{"formula": "orthorhombic GeO4Zr", "sg": "No. 65", "case": "external pressure of 2 GPa", "xc": "HSE06", "volume [Å³/atom]": 11.0, "experiment": "GeO4Zr (I41/a) at ambient pressure: volume = 10.41 Å³/atom (diffraction)"}
{"formula": "WAlB", "sg": "Cmcm", "xc": "r2SCAN+SOC", "volume [Å³/atom]": 11.5}
{"formula": "rhombohedral Al5As2P2Sb", "sg": "No. 160", "case": "external pressure of 1.5 GPa", "xc": "r2SCAN+SOC", "volume [Å³/atom]": 22.7}
{"formula": "trigonal S3SeTe4Zr4", "sg": "No. 156", "xc": "rVV10", "volume [Å³/atom]": 28.0}
{"formula": "tetragonal CoIn5La", "sg": "No. 123", "xc": "MS1", "volume [Å³/atom]": 23.2}
{"formula": "CuGa4AlTe8", "sg": "P-42m", "xc": "r²SCAN", "volume [Å³/atom]": 30.5}
{"formula": "tetragonal AgHfPtZn", "sg": "No. 119", "xc": "LDA", "volume [Å³/atom]": 16.0}
{"formula": "B7P2As3Sb2", "sg": "R3m", "case": "+2.4% biaxial strain in the (11-20) plane", "xc": "PET-MAD-S 1.6 (machine-learned potential)", "volume [Å³/atom]": 14.9}
{"formula": "trigonal Hg3SSeTe", "sg": "No. 156", "xc": "r²SCAN", "volume [Å³/atom]": 30.3}
{"formula": "tetragonal Mo2NiTi3", "sg": "No. 123", "xc": "HSE06", "volume [Å³/atom]": 14.9}
{"formula": "CoPt", "sg": "Pmma", "xc": "EAM (force field)", "remark": "not the ground state", "volume [Å³/atom]": 12.7, "experiment": "CoPt (P4/mmm): volume = 13.34 Å³/atom (diffraction)"}
{"formula": "tetragonal Na2O", "sg": "No. 136", "xc": "ωB97X", "volume [Å³/atom]": 16.7, "experiment": "Na2O (Fm-3m): volume = 14.25 Å³/atom (diffraction)"}
{"formula": "tetragonal BaCd2Sb", "sg": "No. 99", "xc": "r2SCAN+D3(BJ)", "volume [Å³/atom]": 32.2}
{"formula": "monoclinic Be3CdSe2Te2", "sg": "No. 5", "xc": "TM", "volume [Å³/atom]": 21.9}
{"formula": "triclinic Al2Ga2S7Sr", "sg": "No. 2", "xc": "SevenNet-l3i5 (machine-learned potential)", "volume [Å³/atom]": 25.0}
{"formula": "NbAu2", "sg": "P6/mmm", "xc": "sX-LDA", "volume [Å³/atom]": 16.8, "experiment": "volume = 16.69 Å³/atom (diffraction)"}
{"formula": "tetragonal Cu4Si", "sg": "No. 87", "case": "+1.5% [001] uniaxial strain", "xc": "HISS", "volume [Å³/atom]": 12.0}
{"formula": "rhombohedral In2SSc2", "sg": "No. 166", "case": "-0.5% [11-20] uniaxial strain", "xc": "r²SCAN", "volume [Å³/atom]": 22.5}
{"formula": "orthorhombic Ba4GeO8Si", "sg": "No. 31", "case": "external pressure of 4 GPa", "xc": "r2SCAN+D3(BJ)", "volume [Å³/atom]": 15.5}
{"formula": "hexagonal As2PSr3", "sg": "No. 189", "xc": "r²SCAN", "volume [Å³/atom]": 30.1}
{"formula": "monoclinic MgS2Se4Zn5", "sg": "No. 8", "xc": "PBEsol", "volume [Å³/atom]": 21.9}
{"formula": "rhombohedral Bi2SSc2Te5", "sg": "No. 160", "xc": "r2SCAN+rVV10", "volume [Å³/atom]": 30.8}
{"formula": "cubic Cu2GaZr", "sg": "No. 225", "case": "-1.5% [111] uniaxial strain", "xc": "SCAN+rVV10", "volume [Å³/atom]": 14.4}
{"formula": "monoclinic CdSSeTe4Zn5", "sg": "No. 8", "xc": "r²SCAN", "volume [Å³/atom]": 26.9}
{"formula": "monoclinic F8Y2Zn", "sg": "No. 12", "xc": "HSE06", "volume [Å³/atom]": 13.4}
{"formula": "AuGeTe4", "sg": "C2/m", "case": "+1.2% biaxial strain in the (010) plane", "xc": "rev-vdW-DF2", "volume [Å³/atom]": 28.2}
{"formula": "RhAl3", "sg": "Pm-3n", "xc": "r²SCAN", "volume [Å³/atom]": 14.5}
{"formula": "orthorhombic AlN3Y2", "sg": "No. 71", "case": "under biaxial strain of +2.4% in the (010) plane", "xc": "PBEsol", "volume [Å³/atom]": 12.9}
{"formula": "tetragonal Ga2KLiS4", "sg": "No. 82", "xc": "PBEsol", "volume [Å³/atom]": 22.4}
{"formula": "tetragonal NiTeZn", "sg": "No. 129", "xc": "HSE06", "volume [Å³/atom]": 17.3}
{"formula": "Ti2Ru3RhAl2", "sg": "P4/mmm", "xc": "LDA", "volume [Å³/atom]": 13.4}
{"formula": "fergusonite LuNbO4", "xc": "r²SCAN", "volume [Å³/atom]": 11.9}